At the DFT (r2SCAN) level, WFe2Ni (I-4m2) shows a cell parameter a of 3.702 angstrom, a cell parameter along the c axis of 7.054 angstrom, a crystallographic density D$_x$ of 12.17 g/cm^3, a mean nearest-neighbour distance of 2.556 angstrom and a closest atom–atom distance of 2.556 angstrom.
At the DFT (r2SCAN) level, B substituting for C in HgCoC4N4S4 (I-4) (25% B) shows a cell parameter a of 11.06 angstrom, a cell parameter along the c axis of 4.705 angstrom, a mean separation between the doped site and its nearest neighbour (NN) of 1.297 angstrom and a ΔV$_{atom}$/V$_{atom}$ of 1.798 %.
At the DFT (r2SCAN) level, an As-for-O substitution (As$_{O}$) (site 1 of 4) in Ba$_2$ZnO$_3$ (C2/c) (on 1 of 12 sublattice sites) shows a cell parameter a of 6.035 angstrom, a cell parameter along the b axis of 11.32 angstrom, a cell parameter along the c axis of 13.16 angstrom, an average distance from the dopant site to its 2 nearest neighbors of 2.377 angstrom and a ΔV$_{atom}$/V$_{atom}$ of 7.428 %.
According to DFT (r2SCAN), BaGaSbF (P4/nmm) has a cell parameter a of 4.862 angstrom and a cell parameter along the c axis of 8.417 angstrom.
At the DFT (r2SCAN) level, MgZr3N (Pmmm) shows a cell parameter a of 3.331 angstrom, a cell parameter along the b axis of 4.427 angstrom and a cell parameter along the c axis of 6.488 angstrom.
According to r2SCAN+D3(BJ), a Br-for-Se substitution (Br$_{Se}$) in Mo$_2$S$_2$SeTe (P$\bar{6}$m2) (on 1 of 6 sublattice sites) has a cell parameter a of 3.290 angstrom, a cell parameter along the c axis of 25.98 angstrom, an average distance from the dopant site to its 3 nearest neighbors of 2.630 angstrom and a ΔV$_{atom}$/V$_{atom}$ of 0.231 %.
According to DFT-PBEsol, Ba$_2$AlSiP (P$\bar{1}$) has a cell parameter a of 4.322 angstrom, a cell parameter along the b axis of 7.892 angstrom and a cell parameter along the c axis of 9.550 angstrom.
According to DFT (r2SCAN), ZrNiAl (P$\bar{6}$2m) has a cell parameter a of 6.839 angstrom and a cell parameter along the c axis of 3.517 angstrom. Experimentally, it has a = 6.915 Å (X-ray diffraction).
According to DFT (r2SCAN), an Y-for-Bi substitution (Y$_{Bi}$) in tetragonal zircon bismuth vanadium tetraoxide (I4$_1$/amd) (on 1 of 6 sublattice sites) has a cell parameter a of 7.275 angstrom, a cell parameter along the c axis of 6.416 angstrom, an average distance from the dopant site to its 8 nearest neighbors of 2.394 angstrom and a ΔV$_{atom}$/V$_{atom}$ of -1.169 %.
According to DFT (r2SCAN), a Ni-for-Ag substitution (Ni$_{Ag}$) (site 2 of 2) in Ag$_2$GaBO$_4$ (I$\bar{4}$) (25% Ni doping) has a cell parameter a of 4.711 angstrom, a cell parameter along the c axis of 7.867 angstrom, an average distance from the dopant site to its 4 nearest neighbors of 2.239 angstrom and a ΔV$_{atom}$/V$_{atom}$ of -2.912 %.
At the DFT (r2SCAN) level, Mg2Ir3Zn6 (C2/m) shows a cell parameter a of 8.869 angstrom, a cell parameter along the b axis of 3.710 angstrom, a cell parameter along the c axis of 9.743 angstrom, a crystallographic density D$_x$ of 10.81 g/cm^3, a mean nearest-neighbour distance of 2.618 angstrom and a conventional unit-cell parameter β of 102.8 degrees.
According to DFT (r2SCAN), a Ga-for-Si substitution (Ga$_{Si}$) (site 2 of 2) in Ti$_{10}$Ge$_3$Si$_3$ (Amm2) (on 1 of 6 sublattice sites) has a cell parameter a of 5.169 angstrom, a cell parameter along the b axis of 13.00 angstrom, a cell parameter along the c axis of 7.505 angstrom, an average distance from the dopant site to its 11 nearest neighbors of 2.760 angstrom and a ΔV$_{atom}$/V$_{atom}$ of 0.534 %.
At the DFT (r2SCAN) level, Sr$_5$CaZn$_6$ (C2/m) shows a cell parameter a of 5.441 angstrom, a cell parameter along the b axis of 16.39 angstrom and a cell parameter along the c axis of 7.671 angstrom.
According to DFT-PBEsol, a Fe-for-Ni substitution (Fe$_{Ni}$) (next to 4 Cu and 8 Ni) in Ni$_3$Cu (C2/m) (on 1 of 27 sublattice sites) has a cell parameter a of 8.170 angstrom, a cell parameter along the b axis of 2.462 angstrom, a cell parameter along the c axis of 4.284 angstrom, an average distance from the dopant site to its 12 nearest neighbors of 2.464 angstrom and a ΔV$_{atom}$/V$_{atom}$ of 0.250 %.
According to DFT (r2SCAN), an Ag-for-Ge substitution (Ag$_{Ge}$) (6-fold site) in Al$_6$Ge$_5$ (R$\bar{3}$c) (on 1 of 20 sublattice sites) has a cell parameter a of 11.39 angstrom, a cell parameter along the c axis of 11.78 angstrom, an average distance from the dopant site to its 6 nearest neighbors of 2.589 angstrom and a ΔV$_{atom}$/V$_{atom}$ of 0.074 %.
At the hybrid DFT (HSE06) level, copper(II) tantalate (P$\bar{1}$) (remark: not the ground state) shows a cell parameter a of 3.858 angstrom, a cell parameter along the b axis of 5.171 angstrom, a cell parameter along the c axis of 6.472 angstrom, a crystallographic density D$_x$ of 7.655 g/cm^3, a mean nearest-neighbour distance of 1.871 angstrom and a closest atom–atom distance of 1.798 angstrom.
At the DFT (r2SCAN) level, Ca2MnAlO5 (Cm) shows a cell parameter a of 7.671 angstrom, a cell parameter along the b axis of 14.59 angstrom and a cell parameter along the c axis of 5.286 angstrom.
According to DFT (r2SCAN), Al at a substitutional site (Al$_{Nb}$) in bcc columbium (on 1 of 32 sublattice sites) has a cell parameter a of 3.298 angstrom, an average distance from the dopant site to its 8 nearest neighbors of 2.860 angstrom and a ΔV$_{atom}$/V$_{atom}$ of -0.590 %.
At the DFT (r2SCAN) level, BaBe2ZnB2O6F2 (P-3) shows a cell parameter a of 4.599 angstrom and a cell parameter along the c axis of 7.684 angstrom. In experiments on it, a = 4.6, c = 7.704 Å (293 K, X-ray diffraction).
At the DFT (r2SCAN) level, Pb6SSe4Te (P1) shows a cell parameter a of 4.386 angstrom, a cell parameter along the b axis of 8.836 angstrom and a cell parameter along the c axis of 9.808 angstrom.
At the hybrid DFT (HSE06) level, Mg2ZrO4 (C2/m) shows a cell parameter a of 10.96 angstrom, a cell parameter along the b axis of 3.326 angstrom and a cell parameter along the c axis of 5.140 angstrom.
At the DFT (r2SCAN) level, HfWSi (Pnma) shows a cell parameter a of 6.898 angstrom, a cell parameter along the b axis of 3.505 angstrom and a cell parameter along the c axis of 8.150 angstrom.
According to DFT (r2SCAN), C substituting for P in InAlPAs (P-4m2) (1 in 8) has a cell parameter a of 4.030 angstrom, a cell parameter along the c axis of 11.56 angstrom, an average distance from the dopant site to its 4 nearest neighbors of 2.121 angstrom and a ΔV$_{atom}$/V$_{atom}$ of -2.966 %.
According to DFT (r2SCAN), a P-for-S substitution (P$_{S}$) (site 1 of 3) in Y$_3$CuSnS$_7$ (P6$_3$) (on 1 of 14 sublattice sites) has a cell parameter a of 9.714 angstrom, a cell parameter along the c axis of 6.348 angstrom, a mean separation between the doped site and its nearest neighbour (NN) of 2.390 angstrom and a ΔV$_{atom}$/V$_{atom}$ of 0.960 %.